Pb3O2Br2 (Pnma): calculated and measured properties

### Formation energy
| source | value | notes |
|---|---|---|
| DFT-r2SCAN | -1.251 eV/atom | calculated |
| r2SCAN+rVV10 | -1.26 eV/atom | calculated |
| measured | -738.06 kJ/mol, or -1.0928 eV/atom | formation enthalpy |

### Volume
| source | value | notes |
|---|---|---|
| r2SCAN+rVV10 | 25.12 Å³/atom | calculated |
| DFT-r2SCAN | 26.2 Å³/atom | calculated |
| measured | 25.20 Å³/atom | diffraction |